Calculated properties

SnZnTi6 [Pm-3, #200] | BEEF-vdW | mean atomic volume: 17.2 A^3/atom
Cu5Au [P4/mmm, #123] | DFT (PBEsol) | mean atomic volume: 12.4 A^3/atom
Ca2BaBr6 [P-31m, #162], -1.2% [0001] uniaxial strain | hybrid DFT (HSE06) (remark: without LO-TO splitting) | ω_max(Γ): 203 cm^-1
NiTa3 [Pm-3n, #223] | DFT (LDA) | calculated bandgap energy: 0.00 eV
Al3NPAs [Imm2, #44] | vdW-DF-C09 (remark: doubtful) | m_h* (harmonic average over directions): 0.314 m_0
HgF [I4/mmm, #139], external pressure of 2 GPa | LDA+SOC | mean atomic volume: 16.3 A^3/atom [observed: HgF (I4/mmm) at ambient pressure: volume 18.25 Å³/atom (diffraction)]
AlRhCo2 [P4/mmm, #123] | PET-OMat-S (machine-learned potential) | formation energy: -0.29 eV/atom
Al3BP3Sb [P3m1], at 4 GPa | TM | DOS within ~0.2 eV of E_F: 0.163 states/eV per atom
In2Ga3AsBi4 [Imm2, #44] | DFT (PBEsol) | K_0: 42 GPa
Pt2Mo [Immm, #71], -1.5% strain along [100], no Poisson relaxation | PET-OMat-S (machine-learned potential) (remark: without LO-TO splitting) | ω_max(Γ): 186 cm^-1
AlScO3 [P2_1/m, #11], +3% biaxial strain in (100), no Poisson relaxation | MACE-MPA-0 (machine-learned potential) | strain energy E_s: 22.02 meV per atom | average in-plane stress (tensile positive): 9.084 GPa
Tl3NbO4 [Imm2] | DFT (PBEsol) | calculated E_g (direct): 2.774 eV
Co3PtN [Pm-3m] | PBEsol+SOC | magnetic moment per atom: 0.99 μ_B/atom
AlIn3N2PAs [P1], -3% uniaxial strain along [001] | DFT (PBEsol) | lowest Γ-point phonon frequency excluding acoustic modes (imaginary reported as negative): 74.68 cm^-1
Al2MgHf [P4/mmm, #123] | hybrid DFT (HSE06) | formation energy: -0.29 eV/atom
Ge4As3P [I4mm, #107] | SevenNet-0 (machine-learned potential) | formation energy: 0.01 eV/atom
Ti2CaS5 [C2, #5] | hybrid DFT (HSE06) | calculated bandgap energy: 0.86 eV
BiPb2I [R-3m, #166] | DFT (PBEsol) | mean atomic volume: 35.8 A^3/atom
LaYSc2Au4Si4 [C2/m] | r²SCAN+SOC | DOS within ~0.4 eV of E_F: 0.429 states/eV per atom
Ga2Al2AsP3 [P3m1] | r²SCAN+SOC | formation energy: -0.61 eV/atom
YSr3O [Pm-3m, #221] | hybrid DFT (HSE06) | K_0: 30 GPa
Sr2ZnTe2F2 [P-4m2], +3.6% biaxial strain in the (100) plane | DFT (PBEsol) (remark: without LO-TO splitting) | ω_max(Γ): 267 cm^-1
Cu2MgSiTe4 [I-42m, #121] | DFT (r2SCAN) | lowest Γ-point phonon frequency excluding acoustic modes (imaginary reported as negative): 52.76 cm^-1
CdAsO2Cl [P2_1/m, #11], keeping the CdSbO2Cl lattice | DFT (r2SCAN) | lowest Γ-point phonon frequency excluding acoustic modes (imaginary reported as negative): -265.1 cm^-1 | average high-frequency dielectric constant: 3.997 | n_∞ (orientational average): 1.999
Au2CaO4 [I4_1/a, #88] | DFT (PBEsol) | mean atomic volume: 12.8 A^3/atom [observed: volume 12.86 Å³/atom (diffraction)]
Al2B3P4Sb [R3m, #160] | DFT (r2SCAN) (remark: without LO-TO splitting) | ω_max(Γ): 757 cm^-1
LiTa2 [P2_1/m, #11], external pressure of 15 GPa | hybrid DFT (HSE06) | lowest Γ-point phonon frequency excluding acoustic modes (imaginary reported as negative): 66.14 cm^-1
GaCs3F6 [P-1, #2] | DFT (r2SCAN) (remark: doubtful) | m_h* (harmonic average over directions): 5.024 m_0
PbK2F2Cl2 [I4/mmm, #139] | hybrid DFT (HSE06) (remark: without LO-TO splitting) | ω_max(Γ): 197 cm^-1
FeNb5 [P4/mmm, #123], -0.8% (001) biaxial strain | HISS | magnetic moment per atom: 0.04 μ_B/atom
GaPt2Sc [I-4m2, #119] | MACE-MPA-0 (machine-learned potential) | C44: 30.11 GPa | Poisson's ratio from the Hill-averaged bulk and shear moduli: 0.418 | aggregate compressional wave velocity V_P: 3.921 km s⁻¹ | v_t (polycrystal): 1.471 km s⁻¹ | elastic-constant Debye temperature T_D: 195.8 K
Pt4Os [I4/m, #87] | DFT (r2SCAN) | mean atomic volume: 15.0 A^3/atom